Formula; Space group; Case; Functional; Theoretical band gap [eV]; expt.
AgCuZnGeTe₄; I-4; -; AM05; 0.0; -
CaCl4; P-1; -; PBE0; 4.7; -
Ag3SO4F; P-43m; on the lattice of Ag3SeO4F; r²SCAN; 1.3; -
FrNa₂AsSe₄; I-42m; -; r²SCAN; 1.7; -
AlBAs2; P-4m2; -; TPSSh; 1.3; -
RbPbIrH₆; F-43m; -; LC-ωPBE; 7.9; -
VMoPd; P4/nmm; -; HSE06; 0.0; -
ScNi₅; Cmmm; -; HISS; 0.0; -
GaAl₂B₂N₅; Imm2; under an applied pressure of 2 GPa; GGA-PBEsol; 2.6; -
Sc₂SbAsO₆; R3m; -0.8% (10-10) biaxial strain; HSE06; 5.1; -
B20 RhSn; -; -; HSE03; 0.0; -
Ti₂Pb; Cmcm; -; HISS; 0.0; -
Pb3SnSe2Te2; R3m; -; B3LYP; 1.1; -
SbF₃; Ama2; -; PBEsol+D3(BJ); 4.4; optical gap = 4.3 eV (UV-vis-NIR absorption edge)
YSc₂InP; P4/mmm; -; HSE06; 0.0; -
Be2SSe; I-42d; +1.6% uniaxial strain along [100]; HSE06; 3.6; -
MgZnO₂; Pmmn; +2% (100) biaxial strain; MN12-SX; 4.2; Mg0.5Zn0.5O (alloy): band gap = 4.5 eV (film, metastable solid solution)
1T-PtS2; P-3m1; +1.5% shear strain between [1-100] and [0001]; HSE06+D3; 1.3; unstrained PtS2 (P-3m1): band gap = 0.95 eV (layer-type structure)
BaHfBi₂; R-3m; -1% (0001) biaxial strain; LDA (VWN); 0.0; -
PtCd; P4/nmm; -; GGA-PBEsol; 0.0; -
B₅N₂P₂As; I-4m2; under an applied pressure of 2.5 GPa; r²SCAN; 0.5; -
NaCl-type BaSe; -; -; evGW0@r2SCAN; 3.3; band gap = 3.7 eV
TiTa3Nb2N6; R32; -; PBEsol+DMFT; 0.0; -
SrMg₂PtPb; I4mm; -; HSE06; 0.0; -
Y₃ScHf₄Ag₄; Cm; -; HSEsol; 0.0; -
Ru₅Ni; P-6m2; under uniaxial strain of +3.6% in the [1-100] direction, other dimensions fixed; GGA-PBEsol; 0.0; -
2H-SiC; -; shear strain of +1.2% between the [11-20] and [1-100] directions; r²SCAN; 2.6; unstrained SiC (2H, P63mc): band gap = 3.2 eV
CuCd; Pnma; at the lattice parameters of PdCd; r²SCAN; 0.0; -
AgGaPH; P3m1; -; SOGGA11-X; 2.9; -
MgPd₂Ag; C2/m; -; SG4; 0.0; -
Ag₂Al₂STe₃; C2; under an applied pressure of 1.5 GPa; HSE06; 2.2; -
IrCo₂Ga₃; P4/mmm; -; HSE06; 0.0; -